Computed values

## Y2O2Se (P-3m1, trigonal)
PBE results
calculated VBM–CBM gap: 2.15 eV

## NiTeSe (P3m1, trigonal), (11-20)-oriented surface, 5.6 Å thick film
r2SCAN results
calculated VBM–CBM gap: 0.00 eV

## Pb2InMgNa4 (P-6m2, hexagonal)
r2SCAN+SOC results
calculated VBM–CBM gap: 0.00 eV

## Ge2ZrTiO8 (C222)
HSE06 results
calculated VBM–CBM gap: 4.55 eV

## CoBr3 (P63/mcm, hexagonal)
GW (G0W0 from PBE) results
calculated VBM–CBM gap: 1.34 eV

## AlGaIn3Sb5 (R3m, rhombohedral)
r2SCAN results
calculated VBM–CBM gap: 0.00 eV

## GeSiO4 (P-421m, tetragonal)
PBE0@PBE results
calculated VBM–CBM gap: 6.04 eV

## Ge2AsP (Cm, monoclinic), isolated sheet, 1L
LDA results
calculated VBM–CBM gap: 1.47 eV

## β-MgCl2 (P-3m1), sheet, 2 layers
LDA results
calculated VBM–CBM gap: 5.55 eV
experiment: bulk MgCl2 (R-3m): band gap 7.5 eV (estimated from Cl K X-ray emission and absorption spectra)

## GaS (P-6m2), sheet, 2 layers
LDA results
calculated VBM–CBM gap: 1.99 eV
experiment: GaS (hexagonal layered, P63/mmc): optical gap 3.02 eV (few layers, film, 2 layers, UV-visible absorption spectroscopy)

## LiAg2Ge (Fm-3m), (110) surface, 11.4 Å film
LDA results
calculated VBM–CBM gap: 0.00 eV

## TaLaO4 (P2/c, monoclinic)
PBEsol results
calculated VBM–CBM gap: 3.86 eV

## alpha-Sc, (0001)-oriented surface, 15.3 Å thick film
PBEsol results
calculated VBM–CBM gap: 0.00 eV
experiment: bulk Sc (P63/mmc): band gap 0 eV (a metal, no gap)

## Al3BP4 (Cm, monoclinic), (010)-oriented surface, 5.6 Å thick film
PBE+D3(BJ) results
calculated VBM–CBM gap: 0.73 eV

## Al5Ga (C2/m, monoclinic), (100)-oriented surface, 12.1 Å thick film
BLYP results
calculated VBM–CBM gap: 0.00 eV

## Cd4CaSrSb4 (C2/m, monoclinic), (010)-oriented surface, 9.4 Å thick film
PBEsol results
calculated VBM–CBM gap: 0.71 eV

## hexagonal TiB2, (11-20)-oriented surface, 7.5 Å thick film
LDA results
calculated VBM–CBM gap: 0.00 eV
experiment: bulk TiB2 (P6/mmm): band gap 0 eV (a metal, no gap)

## SnGeTe2 (C2/m)
HSE06 results
calculated VBM–CBM gap: 0.24 eV

## LuYLa2O6 (P3m1, trigonal)
PBE results
calculated VBM–CBM gap: 4.04 eV

## RbKPtCl6 (F-43m)
HSE06@PBE results
calculated VBM–CBM gap: 3.20 eV

## Sb4S5Se (Cm), sheet, 1 layer
PBE+D3(BJ) results
calculated VBM–CBM gap: 0.70 eV

## Sb2SeTe2 (Cm, monoclinic), (010)-oriented surface, 8.4 Å thick film
PBE results
calculated VBM–CBM gap: 0.92 eV
experiment: bulk Sb2SeTe2 (R-3m): band gap 0.34 eV (296 K, optical transmission)

## AlMn2B2 MAB phase (Cmmm, orthorhombic)
TPSS results
calculated VBM–CBM gap: 0.00 eV
experiment: band gap 0 eV (metallic, no gap)

## K3AuO (Pm-3m)
PBE results
calculated VBM–CBM gap: 0.49 eV

## Ta2O5 (Pmmn, orthorhombic), (010)-oriented surface, 19.5 Å thick film
revTPSS results
calculated VBM–CBM gap: 1.01 eV
experiment: bulk Ta2O5 (phase not stated): band gap 4.2 eV (300 K)

## MoWS4 (Pm, monoclinic), isolated sheet, 1L
LDA results
calculated VBM–CBM gap: 1.79 eV
experiment: MoWS4 (alloy, P63/mmc): band gap 2.2 eV (1 layer, 300 K, scanning tunnelling spectroscopy)

## 3R-MoTe2 (R3m, rhombohedral)
rev-vdW-DF2 results
calculated VBM–CBM gap: 0.69 eV
experiment: MoTe2 (P63/mmc): band gap 1.0 eV (single crystal, resistivity versus temperature)

## HfO2 (P-3m1, trigonal), isolated sheet, number of layers: 3
HSE06@PBE results
calculated VBM–CBM gap: 6.44 eV
experiment: bulk HfO2 (amorphous): band gap 5.7 eV (electron energy loss spectroscopy)

## KCsF2 (P4/mmm, tetragonal), (110)-oriented surface, 5.7 Å thick film
HSE06@PBE results
calculated VBM–CBM gap: 6.12 eV

## SnNiCu2 (Cmcm, orthorhombic)
PBEsol results
calculated VBM–CBM gap: 0.00 eV

## Na2TeO3 (Pma2, orthorhombic), (100)-oriented surface, 5.3 Å thick film
PBE results
calculated VBM–CBM gap: 2.69 eV

## polar orthorhombic ZrO2
PBE results
calculated VBM–CBM gap: 3.93 eV
experiment: ZrO2 (phase not stated): band gap 5.8 eV (gate oxide)